Simulation summary

[DFT-PBE] mullite-type Bi2Fe4O9: E_f = -1.25 eV atom⁻¹
[MS2] RbSc(SeO3)2 [P6_3mc]: lattice parameter a = 5.619 Å, c = 12.393 Å; vs measured: a = 5.593, c = 12.233 Å (298 K, diffraction)
[LAK] Ag7PbP3S12 [P2_1/c] (remark: it relaxed far from the starting structure): lattice parameter a = 11.141 Å, unit cell dimension b = 10.249 Å, c = 21.851 Å, beta = 119.20 degrees
[DFT-PBEsol] 1T-VSe2 [P-3m1] (remark: without LO-TO splitting): highest optical phonon frequency at Γ = 362 1/cm
[PBE0] Cs2Ag2TiS4 [P4_2/mcm], geometry: r2SCAN-rVV10: theoretical Eg (direct) = 3.59 eV
[r2SCAN+D4] TiBr2 [P-3m1]: lattice parameter a = 3.808 Å, c = 6.361 Å; vs measured: a = 3.629, c = 6.492 Å (CdI2 type)
[CAM-B3LYP] stibnite Sb2S3 [Pnma], on the r2SCAN+rVV10 structure: theoretical Eg (direct) = 4.31 eV; vs measured: smallest direct gap 1.72 eV (single crystal, optical absorption)
[r2SCAN0] NiO [Fm-3m]: lattice parameter a = 4.158 Å; vs measured: a = 4.177 Å (rock-salt)
[optB86b-vdW] zinc-blende CuCl: E_f = -0.51 eV atom⁻¹; vs measured: formation enthalpy -137 kJ/mol (298 K)
[revTPSS] Yb2CdS4 [Fd-3m]: lattice parameter a = 11.176 Å; vs measured: a = 11.056 Å (X-ray powder diffraction)
[RPBE] C54-TiSi2: atomic volume = 14.4 Å3/atom; vs measured: volume 14.14 Å³/atom (diffraction)
[r2SCAN+rVV10] tetragonal rutile SnO2: speed of sound for longitudinal waves = 7.04 km/s, S-wave velocity VS = 3.76 km/s, Debye temperature = 532 K; vs measured: longitudinal speed of sound 7.02 km/s (rutile), transverse speed of sound 3.809 km/s (single crystal, Voigt-Reuss-Hill average of ultrasonic elastic constants), Debye temperature 555 K (single crystal, from elastic constants, from ultrasonic elastic constants)